CuAlTe2 in Pmm2 by evGW0@PBEsol => computed band gap Eg 1.52 eV [expt.: CuAlTe2 (I-42d): band gap = 2.06 eV]
Rb3TaTe4 in I-43m by AM05 => computed band gap Eg 1.38 eV
MnNi5 in P-62m by HSE06 => computed band gap Eg 0.00 eV
C5H6N2O5 in P-1 by HSE06+D3(BJ) => computed band gap Eg 3.80 eV
BaSiN2 in I-42d by r²SCAN => computed band gap Eg 2.57 eV [expt.: BaSiN2 (Cmce): optical gap = 4.1 eV (roughly, at an unstated temperature)]
Ti2VSi3 in Amm2, (010) in-plane biaxial strain of +0.5% by LAK => computed band gap Eg 0.00 eV
Sc5HfMn4 in P4/mmm by HSE06 => computed band gap Eg 0.00 eV
Ga2Al2AsSb3 in Fmm2, Amm2 ordering by r2SCAN50 => computed band gap Eg 2.99 eV
C28H26N4S4 in P-1 by r2SCAN+rVV10 => computed band gap Eg 0.90 eV
CoPtIr2Ge2Si6 in Pm by HISS+SOC => computed band gap Eg 0.00 eV
IrSbTe in Pmn21 by HSE06 => computed band gap Eg 0.42 eV
PbZn2O3 in Immm, with the lattice vectors of BaZn2O3 by HSE06 => computed band gap Eg 2.67 eV